Simulation summary

DFT-PBEsol gives tin silicide (SnSi11) in No. 115 (ε_biax = +3% in the (001) plane, all other strains zero) an E_strain of 22.50 meV atom⁻¹ and a mean in-plane stress σ_∥ (positive = tensile) of 5.360 GPa.

DFT-PBEsol gives Cd4MgZnSe2Te4 in P3m1 an atomic volume of 30.5 Å^3/atom.

DFT-PBE predicts that cobalt platinum palladium silicide (CoPt2PdSi4) in No. 6 (ε_biax = -2% in the (100) plane) has a density of states within about 0.2 eV of the Fermi energy of 0.282 states/eV per atom, an E_strain of 10.53 meV atom⁻¹ and a mean in-plane stress σ_∥ (positive = tensile) of -6.024 GPa.

SevenNet-l3i5 (machine-learned potential) predicts that Pt4Bi7Sb in R3 has a ΔE_f of -0.27 eV/atom.

DFT (r2SCAN) predicts that ScLuSi2O7 in No. 5 (at 8 GPa) has a calculated band gap of 5.52 eV.

DFT-PBE predicts that Sn2SbNbO6 in No. 38 has a calculated band gap of 1.20 eV.

PET-OMat-S (machine-learned potential) gives SrAl3Ga in Cmmm a ΔE_f of -0.30 eV/atom.

DFT-PBEsol predicts that cobalt nickel germanide (Co3Ni4Ge4) in No. 156 (ε_biax = +0.5% in the (11-20) plane) has a lattice constant a of 3.930 Å, a unit cell dimension c of 9.864 Å, a theoretical density of 8.881 g/cm³, a mean nearest-neighbor separation of 2.341 Å, a minimum distance from Co to its nearest neighbors of 2.261 Å and a largest Co–ligand distance in the first coordination shell of 2.609 Å.

MACE-MPA-0 (machine-learned potential) gives barium indium oxide (Ba3In2O6) in No. 139 an elastic constant C44 of 35.42 GPa, an isotropic Poisson ratio (VRH) of 0.319, a speed of sound (longitudinal, polycrystalline) of 4.602 km/s, a v_t (polycrystal) of 2.370 km/s and a Debye temperature from elastic constants of 301.0 K.

WC gives rock-salt CaTe in Fm-3m (+2% uniaxial strain along [001], other dimensions held) an E_strain of 3.338 meV atom⁻¹ and a σ (uniaxial, tension positive) of 1.653 GPa.

DFT (LDA) gives AgAu3O8 in Amm2 a density of states within about 0.4 eV of the Fermi energy of 0.350 states/eV per atom.

rev-vdW-DF2 predicts that Si3H in P-3m1 (-2% biaxial strain in the (0001) plane) has a frequency of the lowest Γ-point optical mode (negative values denote imaginary frequencies) of 74.39 1/cm.

DFT-PBE predicts that CdMnSe2 in R-3m (-0.75% uniaxial strain along [0001]) has a density of states within about 0.4 eV of the Fermi energy of 0.142 states/eV per atom, a maximum site-projected spin moment of 4.255 μ_B, an E_strain of 0.274 meV atom⁻¹ and a σ (uniaxial, tension positive) of -0.549 GPa.

DFT-PBE predicts that Er2Fe11Ni6 intermetallic in No. 166 has an atomic volume of 13.0 Å^3/atom.

MACE-MPA-0 (machine-learned potential) gives manganese tin nitride (Mn3SnN) in No. 166 (ε_biax = +2.4% in the (0001) plane) (remark: doubtful) an E_strain of 8.062 meV atom⁻¹ and a mean in-plane stress σ_∥ (positive = tensile) of 4.232 GPa.

DFT (LDA) gives SnClF in No. 194 an atomic volume of 29.7 Å^3/atom. Measurements on SnClF (Pnma) find a volume of 22.59 Å³/atom (diffraction).